DFT results

With DFT-r2SCAN, we obtain for C15 ZrW2 (331) a γ_surf of 3.26 J/m^2.
Calculations on CsNb4O5F (No. 123) with DFT-r2SCAN yield a shear modulus of elasticity of 99 GPa and a Young's modulus of elasticity of 243 GPa.
Calculations on CdGaSbTe (No. 31) (temperature: 300) with r²SCAN+rVV10 yield a max. principal κ_L (300 K, BTE, r2SCAN) of 6.78 W/m·K, a directionally averaged lattice thermal conductivity κ_l at 300 K for a monoisotopic composition (Peierls–Boltzmann equation, r2SCAN) of 5.50 W/m·K, a r2SCAN BTE 4ph share of heat-carrying phonon scattering at T = 300 K of 19.2 %, a Λ_50 at 300 K (phonon BTE, r2SCAN) of 113.2 nm, a phononic thermal conductivity κ_ph parallel to the crystallographic a axis at 300 K from the BTE at the r2SCAN level of 6.78 W/m·K and a BTE-calculated b-direction phonon thermal conductivity κ_ph at 300 K in r2SCAN of 4.31 W/m·K.
Calculations on InAlSe3 (10-11) (No. 169) with r²SCAN+rVV10 yield a γ_surf of 0.51 J/m^2.
Calculations on orthorhombic MnCoSi (No. 62) with r²SCAN+DMFT at 600 K with a fixed double counting yield a resistivity change with the assumed scattering rate scaled by 0.1 of 1 %, a DMFT-calculated S²/ρ in the PM phase at 600 K of 1.0 μW/(cm K²) and an electronic contribution to the thermal conductivity of the paramagnetic phase at 600 K (DMFT) of 7.0 W/m·K.
With HSE06+D3, we obtain for Mg2TeI2 (No. 166) a calculated lowest direct bandgap of 3.22 eV, a crystallographic density D_x of 4.90 g cm⁻³ and a decomposition energy ΔE_d (compound minus competing phases) of 12 meV atom⁻¹.
With DFT-r2SCAN, we obtain for stillwellite-type CaBPO5 a volume per atom of 10.6 Å³/atom. In experiments on it, the volume is 10.65 Å³/atom (diffraction).
Calculations on SnVO4 (I41md) with r²SCAN+U yield a volume per atom of 11.0 Å³/atom.
Calculations on Zr3S (No. 86) with DFT-r2SCAN yield a hyperbolic window width ΔE of 0.00 eV, a C* (CIE L*C*h) of 1, a lightness in CIE L*a*b* colour space of 80, an a* of 0.00, a CIE b* of 1 and a lowest plasma energy ħω_p over all polarisations of 1.57 eV.
Calculations on Mo2O3 (No. 167) with DFT-HSE06 yield a phonon MFP at 50% of cumulative κ_L at 300 K from the HSE06 Boltzmann transport equation of 15.2 nm, a fractional four-phonon scattering rate Γ_4/Γ_tot of heat-carrying phonons at 300 K from the HSE06 Boltzmann transport equation (BTE) of 19.4 % and a HSE06 isotope effect P = κ_pure/κ_nat − 1 on the lattice thermal conductivity at 300 K of 2.22 %.
Calculations on Na2CoGeO4 (No. 7) with r²SCAN+U, with HSE06's ε∞ yield a top of the phonon spectrum at Γ with the LO–TO correction applied of 796 1/cm.
With DFT-r2SCAN, we obtain for Ni2Zn3Ge (Fd-3m) a √⟨v_F²⟩ of 6.08 10⁵ m/s, a plasma frequency along the a axis of 4.77 eV, an intraband plasma frequency for b-axis polarisation of 4.77 eV and a c-axis plasma frequency of 4.77 eV.
Calculations on Zn2SiSe4 (I-42m) with DFT-HSE06 yield a calculated bandgap energy of 3.04 eV.
Calculations on K2GeTe4 (No. 14) with the Bethe-Salpeter equation (on r²SCAN's bands) yield a Bethe-Salpeter binding energy E_b of the first singlet exciton of 0.421 eV, an energy of the first non-dark singlet exciton relative to the lowest singlet of 158 meV and a splitting between the lowest singlet exciton and the first bright exciton of 158 meV.
With Boltzmann equation in r²SCAN, we obtain for SrZn2O3 (No. 71) an off-diagonal fraction κ_OD/κ_L at 300 K (BTE, r2SCAN) of 9.72 %, a max-to-min anisotropy ratio of the phonon thermal conductivity at 300 K from r²SCAN BTE calculations of 1.21, a lattice thermal conductivity along the least conductive direction at 300 K (r2SCAN) of 4.13 W/m·K, an average phonon broadening relative to mode frequency at 300 K from the BTE with the r2SCAN functional of 4.98 % and an average κ_L at 300 K (BTE, r2SCAN) of 4.55 W/m·K.
Calculations on LiMgBN2 (No. 119) with DFT-r2SCAN yield a volume per atom of 12.6 Å³/atom.